First-principles data

formula & symmetry & system & experiment & theory & result \\
\hline
cubic AlCsO$_{2}$ & Fd$\bar{3}$m & - & a = 8.098 Å (diffraction) & PBE & lattice constant a 8.207 Å \\
monoclinic ordered Ta$_{0.375}$Nb$_{0.625}$N & Pm & vanadium dopant on a Nb site (site 1 of 5), 1 in 10 & - & PBEsol & lattice constant a 5.096 Å; lattice constant b 5.503 Å; lattice constant c 5.889 Å; mean distance from the doped site to its 6 nearest neighbours 2.148 Å; change in volume per atom -1.120 % \\
rhombohedral YKF$_{4}$ & R$\bar{3}$m & - & YKF4 (trigonal, P31): density = 3.49 g/cm³ (300 K) & PBE & lattice constant a 4.026 Å; lattice constant c 21.12 Å; density 3.427 g/cm³; mean distance to the nearest neighbour 2.317 Å; shortest distance between two atoms 2.158 Å \\
tetragonal GaMg$_{6}$LiO$_{8}$ & P4/mmm & - & - & PBE & lattice constant a 4.233 Å; lattice constant c 8.489 Å \\
CdTe & - & In dopant on a Cd site (In$_{\mathrm{Cd}}$), 1 in 16 & - & PBE & lattice constant a 6.626 Å; mean distance from the doped site to its 4 nearest neighbours 2.941 Å; change in volume per atom 1.399 % \\
Pt4NiSi5 & P3m1 & - & - & PBE & lattice constant a 3.787 Å; lattice constant c 12.94 Å \\
B2 AlFe & - & - & a = 2.895 Å (cubic, cP2), density = 5.56 g/cm³ & PBE & lattice constant a 2.882 Å; density 5.743 g/cm³; mean distance to the nearest neighbour 2.496 Å; shortest distance between two atoms 2.496 Å \\
monoclinic Al$_{3}$Ga$_{2}$InN$_{6}$ & Cm & - & - & PBE & lattice constant a 16.83 Å; lattice constant b 3.222 Å; lattice constant c 5.238 Å \\
cubic SrSi$_{2}$ & P4$_{3}$32 & Sb dopant on a Si site (Sb$_{\mathrm{Si}}$), 1 in 16 & - & PBEsol & lattice constant a 6.558 Å; mean distance from the doped site to its 3 nearest neighbours 2.661 Å; change in volume per atom 3.203 % \\
orthorhombic ZnMg$_{5}$O$_{6}$ & Amm2 & Au dopant on a Mg site (Au$_{\mathrm{Mg}}$) (site 3 of 5), 1 in 20 & - & PBEsol & lattice constant a 4.217 Å; lattice constant b 3.517 Å; lattice constant c 18.28 Å; mean distance from the doped site to its 5 nearest neighbours 2.236 Å; change in volume per atom 1.648 % \\
VO2(B) & C2/m & - & a = 12.03, b = 3.69, c = 6.42 Å (powder, on the paper's own axes), density = 4.05 g/cm³ (VO2(B)) & PBE & lattice constant a 12.00 Å; lattice constant b 3.712 Å; lattice constant c 6.436 Å; density 4.019 g/cm³; mean distance to the nearest neighbour 1.811 Å; β of the conventional cell 107.0 ° \\
In4AlP3As2 & R3m & Zn substituting for In (site 4 of 4), 6.25% Zn & - & PBEsol & lattice constant a 4.121 Å; lattice constant c 50.94 Å; mean distance from the doped site to its 4 nearest neighbours 2.421 Å; change in volume per atom -1.493 % \\
hexagonal SnCoMn & P6$_{3}$/mmc & - & a = 4.248, c = 5.344 Å (Ni2In type, 80 K, X-ray powder diffraction), density = 9.17 g/cm³ (Ni2In type, 295 K, X-ray density, X-ray powder diffraction) & PBEsol & lattice constant a 4.299 Å; lattice constant c 5.249 Å; density 9.192 g/cm³; mean distance to the nearest neighbour 2.530 Å; shortest distance between two atoms 2.482 Å \\
YSe & Immm & - & - & PBEsol & lattice constant a 4.012 Å; lattice constant b 4.038 Å; lattice constant c 5.690 Å; density 6.049 g/cm³; mean distance to the nearest neighbour 2.845 Å; mean distance from Y to its 6 nearest neighbours 2.846 Å \\
cubic SnSe$_{2}$O$_{6}$ & Pa$\bar{3}$ & - & a = 8.172 Å (single crystal, single-crystal X-ray diffraction) & PBE & lattice constant a 8.385 Å \\
Lu2TaNbO8 & P2 & - & - & PBE & lattice constant a 5.089 Å; lattice constant b 5.507 Å; lattice constant c 5.265 Å \\
rhombohedral CdHgSeTe & R3m & - & - & PBE & lattice constant a 4.544 Å; lattice constant c 22.24 Å; density 6.509 g/cm³; mean distance to the nearest neighbour 2.749 Å; shortest distance between two atoms 2.715 Å \\
sulvanite-type TaCu$_{3}$S$_{4}$ & P$\bar{4}$3m & - & a = 5.504 Å (powder) & r²SCAN & lattice constant a 5.498 Å \\
hexagonal AgCo & P$\bar{6}$m2 & - & - & PBE & lattice constant a 2.709 Å; lattice constant c 4.593 Å; density 9.489 g/cm³; mean distance to the nearest neighbour 2.709 Å; shortest distance between two atoms 2.709 Å \\
MgZnO2 & P3m1 & La substituting for Mg, under -1% of biaxial strain in the (0001) plane, 1 in 9 & - & PBE & lattice constant a 3.267 Å; lattice constant c 5.400 Å; mean distance from the doped site to its 4 nearest neighbours 2.264 Å; change in volume per atom 2.674 % \\
monoclinic SnMgO$_{2}$ & P2$_{1}$/m & - & - & PBE+D3(BJ) & lattice constant a 7.210 Å; lattice constant b 4.117 Å; lattice constant c 9.316 Å \\
orthorhombic Cu$_{5}$Ni$_{5}$La$_{2}$ & Amm2 & - & - & PBE & lattice constant a 8.126 Å; lattice constant b 5.098 Å; lattice constant c 8.752 Å; density 8.144 g/cm³; mean distance to the nearest neighbour 2.552 Å; mean distance from La to its 18 nearest neighbours 3.144 Å \\
orthorhombic InS & Pnnm & - & a = 4.443, b = 10.642, c = 3.94 Å (diffraction, on the paper's own axes), density = 5.18 g/cm³ & PBE & lattice constant a 4.824 Å; lattice constant b 10.69 Å; lattice constant c 3.990 Å; density 4.743 g/cm³; mean distance to the nearest neighbour 2.540 Å; shortest distance between two atoms 2.540 Å \\
orthorhombic MoHfSi & Pnma & - & - & PBEsol & lattice constant a 6.912 Å; lattice constant b 3.461 Å; lattice constant c 8.138 Å; density 10.32 g/cm³; mean distance to the nearest neighbour 2.568 Å; shortest distance between two atoms 2.496 Å \\